We ran rigid-ion Morse (force field) on Ge3SiO8 [#148] (-1.2% equibiaxial strain in (0001)) and found that its E_strain is 4.156 meV atom⁻¹ and its average of the two in-plane principal stresses (tension taken as positive) is -6.470 GPa.
We ran DFT (PBE) on GaInTe2 [#23] ((010) plane strained biaxially by +2%, remaining dimensions unchanged) and found that its E_strain is 3.487 meV atom⁻¹ and its average of the two in-plane principal stresses (tension taken as positive) is 0.984 GPa.
When Cu2SeSO8 [#38] (-3% equibiaxial strain in (001)) is calculated with DFT (PBEsol), the net magnetic moment μ is 0.2 μB/atom.
When In2Ir3LiMg2 [#115] is calculated with MACE-MPA-0 (machine-learned potential), the bulk modulus K is 124 GPa.
When ZnIn2Se4 [Aem2] is calculated with r2SCAN meta-GGA, the enthalpy of formation is -0.7 eV atom⁻¹.
We ran PBE+D3(BJ) on Al2S3 [#164] and found that its bulk modulus K is 47 GPa.
We ran PET-OMat-S (machine-learned potential) on V2Cu2O7 [#12] and found that its V/N is 15 Å^3/atom. Experimentally, V2Cu2O7 (Fdd2) has a volume of 12.71 Å³/atom (diffraction).
We ran PET-MAD-S 1.6+D3(BJ) (machine-learned potential) on Al3GaAs3P [#160] and found that its G_VRH is 41.82 GPa, its Young's modulus E in the Hill approximation is 105.2 GPa, its second-order elastic constant C11 is 136.9 GPa, its second-order elastic constant C12 is 44.62 GPa, its second-order elastic constant C13 is 35.66 GPa and its second-order elastic constant C33 is 146.3 GPa.